Within PBE, W2MoS5Se (Cm) (remark: doubtful) is found to have a me* of 0.57 m_e.

Within PET-OMAD-S (machine-learned potential), SeTe (P4/mmm) (under uniaxial strain of -1.5% in the [110] direction) is found to have a softest optical mode frequency at q = 0 (negative if unstable) of 93.03 cm^-1.

potassium magnesium scandium nitride (KMgScN2) (P-4m2) was studied in PBEsol, where its me* equals 0.40 m_e.

As measured, Pd (Fm-3m) has a volume of 14.75 Å³/atom (diffraction). dhcp Pd (P63/mmc) was studied in GFN1-xTB (tight binding), where its mean atomic volume equals 15.8 Å³/atom.

Within LDA, ordered Sr0.5Ca0.5ZrO3 (Imm2) (under an applied pressure of 20 GPa) is found to have a softest optical mode frequency at q = 0 (negative if unstable) of -101.1 cm^-1, an ε∞ (isotropic average) of 4.707 and a directionally averaged long-wavelength refractive index of 2.170.

zirconium titanium molybdenum carbide (ZrTiMoC) (P-6m2) was studied in PET-OMat-S (machine-learned potential), where its softest optical mode frequency at q = 0 (negative if unstable) equals -70.34 cm^-1.

As measured, ScAl3C3 (P63/mmc) has a = 3.355, c = 16.776 Å. Within r2SCAN, scandium aluminum carbide (ScAl3C3) (P6_3/mmc) is found to have an a-axis length of 3.346 Å, a c lattice constant of 16.72 Å, a density of 3.317 g/cm^3, a mean nearest-neighbour (NN) spacing of 2.060 Å, a smallest first-neighbour distance of carbon of 1.932 Å and a largest C–ligand distance in the first coordination shell of 2.058 Å.

ordered GeSe0.375Te0.625 (Cm) (biaxial ε∥ = +1.5%, (001) plane) was studied in PBEsol, where its mean atomic volume equals 24.8 Å³/atom.

lead mercury gallium oxide (Pb2HgGa2O6) (R-3m) was studied in MACE-MPA-0 (machine-learned potential), where its softest optical mode frequency at q = 0 (negative if unstable) equals -110.8 cm^-1.

D022 VNi3 (I4/mmm) was studied in LDA, where its computed band gap Eg equals 0.00 eV.

Experiment gives GaAs (F-43m) a shear modulus of 46.6 GPa, a Young's modulus of 116 GPa, a Poisson's ratio of 0.29 (sphalerite), a Knoop hardness of 750 kgf/mm² (50 g load) and a longitudinal speed of sound of 5.24 km/s. gallium arsenide (GaAs) was studied in PET-OMat-S (machine-learned potential), where its G_Hill equals 38.34 GPa, its aggregate Young's modulus Y (VRH) equals 94.53 GPa, its energy difference ΔE with respect to the wurtzite phase equals -3.94 meV/atom, its Poisson's ratio (Voigt–Reuss–Hill average) equals 0.233, its empirical-model Hv equals 5.789 GPa and its longitudinal acoustic velocity (polycrystalline average) equals 4.674 km/s.

manganese cobalt platinum oxide (MnCoPt2O6) (Cmmm) was studied in PBE+U, where its net magnetization equals 0.00 μ_B/atom.

In the lab, Fe2O5P (Pnma) at ambient pressure shows an ordered moment of 4.22 μB (for Fe, the larger of two iron sites, at 12.1 K). Within LDA, beta-Fe2O5P (under an applied pressure of 2.5 GPa) is found to have an electronic density of states near the Fermi level (within about 0.4 eV) of 0.558 states/eV per atom and a largest on-site spin moment of 3.835 μB.

Within PBEsol+SOC, ordered Hf0.25Zr0.5Ti0.25Si2 (Amm2) (remark: doubtful: it includes the strain energy of another functional's geometry) is found to have a heat of formation of -0.70 eV atom⁻¹.

Within LDA+U, GeO4Ti (Pmn2_1) is found to have a computed band gap Eg of 1.70 eV.

intermetallic CoCu3Al5 (P2/m) (under an applied pressure of 6 GPa) was studied in PBEsol, where its computed band gap Eg equals 0.00 eV.